Computed values

SnTiS₄ (I-4, No. 82) by PET-MAD-S 1.6+D3(BJ) (machine-learned potential) => formation energy -0.89 eV per atom
PbNiScLi (F-43m, No. 216) by r²SCAN => bulk modulus 90 GPa
Bi₂MgTe₄ (R-3m, No. 166) by GFN1-xTB (tight binding) => bulk modulus 59 GPa
Al (R-3m, No. 166) by LDA => volume 15.6 Å³ per atom [measured: Al (Fm-3m): volume 16.60 Å³/atom (diffraction)]
W₂MoN₃ (Cm, No. 8) by HSE06 => calculated band gap 0.00 eV
Co (Pm-3n, No. 223) by PBEsol+DMFT => largest lasting moment of a d shell in the paramagnet 0.948 μB, largest instantaneous moment of a d shell 1.658 μB, mass enhancement of the quasiparticles 2.535
BaHOCl (P6₃mc, No. 186), lattice fixed to that of BaHOBr by r²SCAN => static dielectric constant 7.5
HfS2 (R-3m) by vdW-DF-C09 => volume 21.9 Å³ per atom